Calculated properties

- monoclinic Li₄Mn₅O₁₆Sn₃ (Cm): PBE+U largest spin moment on one atom 4.560 μB
- rutile germanium dioxide, uniaxial strain ∥ [100]: +1.6%: DFT (PBEsol) lowest optical phonon at the zone centre (negative if imaginary) 156.5 cm⁻¹, mean electronic relative permittivity 4.424, long-wavelength refractive index (mean over directions) 2.103 [experiment: unstrained GeO2 (P42/mnm): electronic permittivity 4.1 (in the basal plane); unstrained GeO2 (tetragonal, rutile, P42/mnm): refractive index 2.05]
- hexagonal PSe₂Te₂Y (P-6m2): r2SCAN+SOC computed band gap 0.00 eV
- In2SbP (P-4m2): DFT (PBE) (remark: without LO-TO splitting) top optical phonon 262 cm⁻¹